Simulation summary

Q: What does LDA give for Al2InGaO6 (P-3m1) (+2.25% uniaxial strain along [0001])?
A: The unit cell dimension a is 3.122 Å, the c is 12.00 Å, the D$_{calc}$ is 5.486 g/cc, the mean NN distance is 1.912 Å, the shortest Ga–neighbor distance in the first coordination shell is 2.050 Å and the d$_{max}$ from Ga to its first coordination shell is 2.050 Å.

Q: What does PBE+U give for Eu$_{2}$Co$_{12}$Ni$_{5}$ (R-3m)?
A: The unit cell dimension a is 8.387 Å and the c is 12.15 Å.

Task: estimate the PBEsol result for Ba$_{3}$In$_{2}$O$_{6}$ (I4/mmm).
Answer: unit cell dimension a 4.186 Å, D$_{calc}$ 6.527 g/cc and mean NN distance 2.240 Å
In experiments on it, a = 4.192, c = 21.689 Å (diffraction).

Q: What does PBEsol give for CoCuTe$_{4}$ (P2$_{1}$/c)?
A: The unit cell dimension a is 6.420 Å, the b-axis length is 6.335 Å, the c is 6.330 Å, the D$_{calc}$ is 8.169 g/cc, the mean NN distance is 2.558 Å and the conventional unit cell angle β is 91.74 °.

Task: estimate the PBE result for CaNiAs (I4$_{1}$md).
Answer: unit cell dimension a 4.091 Å and c 41.73 Å

Q: What does PBEsol give for TaNi$_{3}$Cu$_{3}$Ga (Pmmm)?
A: The unit cell dimension a is 3.678 Å, the b-axis length is 3.851 Å, the c is 6.781 Å, the D$_{calc}$ is 10.67 g/cc, the mean NN distance is 2.487 Å and the shortest Ga–neighbor distance in the first coordination shell is 2.480 Å.

Q: What does r2SCAN give for SnSi2CGe2 (P3m1)?
A: The unit cell dimension a is 3.792 Å, the c is 18.86 Å, the D$_{calc}$ is 4.697 g/cc, the mean NN distance is 2.215 Å, the shortest C–neighbor distance in the first coordination shell is 1.896 Å and the d$_{max}$ from C to its first coordination shell is 1.902 Å.

Q: What does LDA give for w-BN?
A: The unit cell dimension a is 2.527 Å, the c is 4.181 Å, the D$_{calc}$ is 3.565 g/cc, the mean NN distance is 1.551 Å, the shortest N–neighbor distance in the first coordination shell is 1.551 Å and the d$_{max}$ from N to its first coordination shell is 1.565 Å.
As measured, it has a = 2.55, c = 4.213 Å (w-BN, 298 K, X-ray structural analysis) and a density of 3.48 g/cm³ (wurtzite, 300 K).

Q: What does PBEsol give for arsenopyrite-type CoSb$_{2}$ (uniaxial strain ε = +1.2% along [100])?
A: The unit cell dimension a is 6.516 Å, the b-axis length is 6.310 Å, the c is 6.488 Å, the D$_{calc}$ is 8.520 g/cc, the mean NN distance is 2.505 Å and the shortest Co–neighbor distance in the first coordination shell is 2.481 Å.
In experiments on CoSb2 (P21/c), a = 6.508, b = 6.388, c = 6.543 Å (powder, on the paper's own axes). In experiments on unstrained CoSb2 (P21/c), the density is 8.34 g/cm³ (300 K).

Q: What does PBE give for Hf$_{3}$Co$_{2}$Si$_{3}$ (Cmcm) ((001)-plane biaxial strain: -1%)?
A: The unit cell dimension a is 3.794 Å, the b-axis length is 9.868 Å, the c is 12.88 Å, the D$_{calc}$ is 10.16 g/cc, the mean NN distance is 2.443 Å and the shortest Si–neighbor distance in the first coordination shell is 2.253 Å.

Task: estimate the PBE+D3(BJ) result for Pt3TeSe5 (P3m1).
Answer: unit cell dimension a 3.824 Å, c 14.54 Å, D$_{calc}$ 9.994 g/cc and mean NN distance 2.554 Å

Task: estimate the PBEsol result for NbMoN2 (P-6m2).
Answer: unit cell dimension a 2.932 Å, c 5.447 Å, D$_{calc}$ 8.881 g/cc, mean NN distance 2.165 Å, shortest Mo–neighbor distance in the first coordination shell 2.157 Å and d$_{max}$ from Mo to its first coordination shell 2.157 Å